First-principles data

Q: What does r2SCAN meta-GGA give for a (110)-oriented surface of tetragonal Fe2 Mn1 Ni4 Sb4 Ti1 in P-42m (remark: on the Ni side of (110), N next to Ti, H to Ni and Ti)?
A: The r²SCAN barrier height ΔE‡ for dissociating adsorbed NH3 is 0.92 eV and the r2SCAN saddle-point energy for NH3 dissociation is -0.41 eV.

Q: What does r2SCAN+rVV10 give for hexagonal Mo2 S3 Se1 in P6_3/mmc?
A: The net spin moment is 0.0 μB per atom.

Task: estimate the RPBE result for a (001)-oriented surface of tetragonal scandium oxide Sc4O5 in I4/m.
Answer: E_ads(H) from RPBE -0.44 eV

Q: What does r2SCAN0 give for Sr3Y8CuF32 in Pm (remark: the magnetic order is undecided)?
A: The net spin moment is 0.0 μB per atom.

Task: estimate the RPBE result for a (0001)-oriented surface of hexagonal sodium niobium oxide Na2Nb3O6 in P6_3/mcm (slab: large).
Answer: RPBE Ead(OH) -1.00 eV

Q: What does r2SCAN meta-GGA give for columbite calcium metaniobate?
A: The calculated density is 4.72 g/cm^3, the energy relative to competing phases is -34 meV atom⁻¹ and the cohesive energy per atom is 6.66 eV atom⁻¹.
As measured, it has a density of 4.72 g/cm³.

Q: What does HSEsol give for orthorhombic B1 In1 S4 Sr1 in I222?
A: The volume is 22 Å³ per atom.

Task: estimate the HSE06 hybrid DFT result for orthorhombic manganese vanadium tungsten selenide MnVW6Se16 in Amm2.
Answer: computed E_gap 0.7 eV

Q: What does r2SCAN meta-GGA give for a (010)-oriented surface of orthorhombic Al2 Cu6 Ga2 Ge2 Hf1 in Immm (remark: on the HfGa2Ge2 side of (010), with the saddle 0.18 eV below the gas)?
A: The kinetic barrier to dissociative adsorption of NH3 gas with the r2SCAN meta-GGA is 0.00 eV.

Task: estimate the r2SCAN meta-GGA result for a (102)-oriented surface of tetragonal actinium nickel arsenide AcNi2As2 in P4/nmm (NSP calculation).
Answer: work function φ 3.6 eV

Task: estimate the r2SCAN meta-GGA result for cubic IrAl intermetallic in P2_13.
Answer: formation energy -0.9 eV atom⁻¹
Measurements on IrAl (Pm-3m) find a formation enthalpy of -185 kJ/mol (give or take 0.018, by direct synthesis calorimetry).

Task: estimate the r2SCAN meta-GGA result for TlIn(BO3)2 in R-3.
Answer: volume 11 Å³ per atom